Calculated properties

Compound & Symmetry & Case & Theory & Remark & Result & experimental value \\
\hline
BaGaBi & P3m1 & - & PBEsol & doubtful: the gap is so narrow that the bands may be inverted & CBM effective mass 0.31 mₑ & - \\
NbPtSi(010) surface & Pnma & slab thickness = 9.5 Å & BEEF-vdW & doubtful: it includes the strain energy of another functional's geometry & specific surface energy 2.4 J/m² & - \\
CrZn8 & I4/mmm & - & SevenNet-0 (machine-learned potential) & - & Hill shear modulus 2.86 GPa; polycrystalline Young's modulus (Hill) 8.45 GPa; elastic stiffness coefficient c11 74.43 GPa; elastic stiffness coefficient c12 71.33 GPa; elastic stiffness coefficient c13 62.01 GPa; elastic stiffness coefficient c33 85.57 GPa & - \\
GaAl2N3 & Cc & - & evGW@r2SCAN & - & R at 589 nm 11.63 %; optical constant n at 589 nm 2.035; k at 589 nm 0.000; optical constant n at 193 nm 2.471; k at 193 nm 0.177 & GaAl2N3 (alloy, P63mc): refractive index = 2.174 (film, in the basal plane, prism coupling at 632.8 nm) \\
Hg2Zn4S3Se3 & P1 & Mg_Zn (site 2 of 4), substituted fraction x = 1/8 & PBEsol & - & computed maximum bandgap in the neighbourhood of the Fermi energy 0.499 eV; computed HOMO-LUMO gap 0.499 eV & - \\
TiPd(110) surface & P4/mmm & slab thickness = 3.9 Å & r²SCAN & - & avg. NN distance rNN 2.668 Å; extent of the slab's atomic coordinates along the surface normal 1.964 Å; shortest interatomic distance 2.655 Å & - \\
Ag3SeF2 & Immm & - & r²SCAN & - & cell volume per atom 17 Å³ per atom & - \\
MoNi8(100) surface & I4/mmm & slab thickness = 7.4 Å & HSE06 & - & average DOS within approximately ±0.2 eV of the Fermi level 0.332 states/eV per atom; degree of spin polarisation around EF 14.01 %; max. atomic spin moment ms 0.919 μB & - \\
Co5BSi2(101) surface & I4/mcm & slab thickness = 7.7 Å & r²SCAN & - & specific surface energy 2.1 J/m² & - \\
Ag4Sn2Se5 & R-3m & (10-11) surface, 7.2 Å film & HISS & - & average DOS within approximately ±0.2 eV of the Fermi level 0.393 states/eV per atom & - \\
Mn2CoNi3Au2N & Fmm2 & - & HSE06 & - & average DOS within approximately ±0.4 eV of the Fermi level 0.235 states/eV per atom; degree of spin polarisation around EF -9.92 %; max. atomic spin moment ms 3.657 μB & - \\
Ca2Pt3InAl4 & P-4m2 & neutral V_Pt (5-fold site), 30-atom host supercell, chemical potentials taken from the elemental phases & PET-MAD-S 1.6 (machine-learned potential) & - & defect formation enthalpy ΔHf 3.3 eV & - \\